Computed values

YAlO3 in C2/m was studied in PBE, where its electron effective mass m* equals 0.97 m0. Cu₈Ge₂HfSr in Cmmm was studied in PET-OMAD-S (machine-learned potential) (remark: without LO-TO splitting), where its maximum zone-center phonon frequency (no LO-TO splitting) equals 311 cm-1. Within PBE, In₄P₃Sb in P3m1 is found to have a calculated density of 4.860 g/cm³, a mean NN distance of 2.616 Å, a unit-cell parameter a of 4.321 Å, a c lattice constant of 14.24 Å and a mean bond length between the P site and its 4 nearest neighbours of 2.612 Å. Within HSE06@PBE, CaCdZnS3 in P3m1 is found to have a computed minimum direct band gap of 2.463 eV. Within r2SCAN, Ga₂InN₃ in C222 is found to have a computed band gap of 1.08 eV. Within LDA, a sheet of Hf2Ti2S4TeSe3 (+1.5% uniaxial strain along a shortest lattice vector, other dimensions held) (remark: doubtful) is found to have a valence band maximum below the vacuum level of 5.66 eV. Bi2SiWO8 in Pm was studied in rev-vdW-DF2, where its formation energy per atom equals -1.97 eV per atom. Within PBEsol, Cu₅O₇Zn₂ in C2/m is found to have a mean atomic volume of 9.3 Å³ per atom. Within MEAM (force field), Co₂Fe₂Ni in R3m is found to have a bulk modulus of 192 GPa. silver indium tungstate in I4̄ was studied in MACE-MPA-0 (machine-learned potential), where its mean atomic volume equals 12.9 Å³ per atom. As measured, AgInW2O8 (P2/c) has a volume of 12.95 Å³/atom (diffraction). BrClH₂Sr₂ in P4mm ([100] axis strained uniaxially by -1.6%) was studied in PBEsol, where its computed band gap equals 3.69 eV. Within MS2, RuSe₃Sr in Pm3̄m is found to have a mean atomic volume of 24.0 Å³ per atom.